Eu(OH)2 (space group P-3m1) / r²SCAN (remark: the magnetic order is undecided) / largest atomic moment 6.71 μB / magnetisation 1.29 T / size of the spin polarisation at Fermi level 93 % / lead of parallel spins over the best other order 3 meV per magnetic atom
MgCdZn2Te4 (space group I-4) / r²SCAN+rVV10 / magnetic moment 0.00 μB/atom
Zr₂Sr₂BaO₇ (space group I4/mmm) / r²SCAN / density 5.50 g/cm³ / energy above competing phases 17 meV/atom / cohesive energy 6.54 eV/atom
NaUVO6 (space group P21/c) / r²SCAN / formation energy -2.85 eV/atom
I₆BrCl (space group P1) / HSE / calculated least direct gap 1.97 eV
NiZr (space group I4/m), spin-unpolarized / GGA-PBE / formation energy -0.37 eV/atom [measured: NiZr (Cmcm): formation enthalpy = -101 kJ/mol (298 K, direct synthesis calorimetry)]
Li₂FeSiO₄ (lithium iron silicate) (space group Pnma) / r²SCAN+U / volume 10.5 Å³/atom [measured: Li2FeSiO4 (Pmn21): volume = 10.44 Å³/atom (diffraction)]
Sn2SeS (space group Pmc21) / GW (G₀W₀@r²SCAN) / calculated band gap 1.12 eV
InGeSe₃ (space group P-31m) / vdW-DF3-opt2 / magnetic moment 0.00 μB/atom
Ac₃Pm₂AsS₃ (space group P3m1), element: F / r²SCAN+rVV10 (remark: 4f levels left out) / mean binding energy of F in the voids 5.96 eV per atom / swelling on filling with F 0.7 % / F atoms taken up per formula unit 1 / energy above rivals once filled with F 56 meV per atom / mean binding energy of the F that fills it 5.96 eV
I (iodine) (space group Cmcm) / HSE / calculated least direct gap 2.03 eV [measured: I (Cmce): band gap = 1.3 eV]
AlBaGe (space group I4₁md) / r²SCAN / magnetic moment 0.00 μB/atom
Ti₇F₂₇ (space group P1) / r²SCAN+U / volume 17.9 Å³/atom
RhCuCs₂I₆ (space group Fm-3m) / r²SCAN / density 5.56 g/cm³ / energy above competing phases 100 meV/atom / cohesive energy 2.64 eV/atom
SbAsBr5F3 (space group P-1) / r²SCAN+D4 / volume 27.8 Å³/atom
MgYSi (space group Pnma) / r²SCAN / volume 21.6 Å³/atom
Cr₂Mn₃LiO₈ (space group P1) / r²SCAN+U (remark: the magnetic order is undecided) / largest atomic moment 3.97 μB / magnetisation 0.64 T / lead of parallel spins over the best other order -9.6 meV per magnetic atom
Bi₂I₃Cl₃ (space group F222) / r²SCAN+rVV10 / magnetic moment 0.00 μB/atom
Ba₂Si₆P₆S₅ (space group C2) / r²SCAN+rVV10 / calculated band gap 1.18 eV
Be₃Li₂GeN₄ (space group R3m) / r²SCAN / density 3.18 g/cm³ / energy above competing phases 124 meV/atom / cohesive energy 4.54 eV/atom
NiSO3·5H2O (space group P1) / r²SCAN+rVV10 (remark: the magnetic order is undecided) / largest atomic moment 1.70 μB / magnetisation 0.14 T / lead of parallel spins over the best other order 0.0 meV per magnetic atom
Al₄Zr₅ (space group P6₃/mcm) / r²SCAN / density 5.24 g/cm³ / energy above competing phases 64 meV/atom / cohesive energy 5.21 eV/atom / states at Fermi level 0.68 per eV per atom
LaI (lanthanum monoiodide) (space group R-3m) / r²SCAN / magnetic moment 0.46 μB/atom
Cu₄NaAs₂ (space group R-3m) / r²SCAN / formation energy -0.19 eV/atom
Cr₂CdSeS₃ (space group Imm2) / r²SCAN / density 4.61 g/cm³ / energy above competing phases 8 meV/atom / cohesive energy 3.74 eV/atom
KVO(SO4)2 (space group P212121) / r²SCAN / calculated least direct gap 1.95 eV
L21 SnTiRu₂ / r²SCAN / formation energy -0.65 eV/atom
RaB₃O₅Cl (space group P-42₁m) / r²SCAN / density 4.29 g/cm³ / energy above competing phases 86 meV/atom / cohesive energy 6.21 eV/atom
Mg16ZrAl12 (space group I-43m) / r²SCAN / magnetic moment 0.00 μB/atom
VMnMgTe₃ (space group P-6c2), double counting: following, kelvin: 600 / PBEsol+DMFT at 600 K, paramagnetic / paramagnet's gap by DMFT 0.6 eV / paramagnet's largest lasting local moment along one axis by DMFT 4.8 μB / largest instantaneous local moment along one axis by DMFT 4.79 μB
Ba8LaFe (space group P-3m1) / GGA-PBEsol / volume 48.7 Å³/atom
RuMnLiBr₆ (space group P312) / r²SCAN+U+rVV10 / volume 25.1 Å³/atom